compound, space group, system, functional, remark, calculated Eg (direct) [eV], measured
WSeTe, P6₃mc, -1.5% biaxial strain in the (0001) plane, GW (G0W0@PBE), -, 1.676, -
rock-salt GaN, Fm-3m, -, HSE06+D3(BJ), -, 3.623, GaN (P63mc): band gap 3.42 eV (direct)
MgCd₄O₅, I-4m2, -, PBE+U, doubtful: the gap is so narrow that the bands may be crossed or inverted, 0.115, -
YScBN3, P3m1, -, PBE, doubtful: the gap is so narrow that the bands may be crossed or inverted, 1.295, -
Mg₂Zn₂Si₄P₃N₅, P1, "+2% uniaxial strain along [100], other dimensions held", HSE06, -, 2.868, -
β-trisilicon tetranitride, P6₃/m, +2% biaxial strain in the (10-10) plane, PBE, -, 4.171, unstrained Si3N4 (Fd-3m): band gap 5.05 eV
wurtzite zinc monosulfide, P6₃mc, started as wurtzite, B3LYP, -, 3.815, "band gap 3.91 eV (2H, 2 K, gap at Gamma)"
tetragonal hafnium(IV) oxide, -, -1.6% biaxial strain in the (001) plane, PBE0@PBE, -, 7.328, unstrained HfO2 (phase not stated): smallest direct gap 5.9 eV
Sc₂GaAl₃N₆, Cm, -, r2SCAN+rVV10, -, 3.647, -
disodium sulfate-V, -, +4.5% biaxial strain in the (001) plane, RPBE, -, 5.103, -
NaLaSn₂O₆, P4/mmm, -, r2SCAN0, -, 5.053, -
Mo4S3Se2Te3, Pm, +2% biaxial strain in the (001) plane, PBE+D3(BJ), -, 0.928, -
K₂MgPbO₄, F-43m, -, HSE06@PBE, -, 2.734, -
In₈Te₂Se₅S, -, freestanding sheet, HSE06@PBE, -, 2.273, -
Li₂TaNbO₆, R3, +0.75% biaxial strain in the (0001) plane, HSE06@PBE, -, 5.449, -
Hf2SnGeO8, Cm, -, PBE0, -, 5.235, -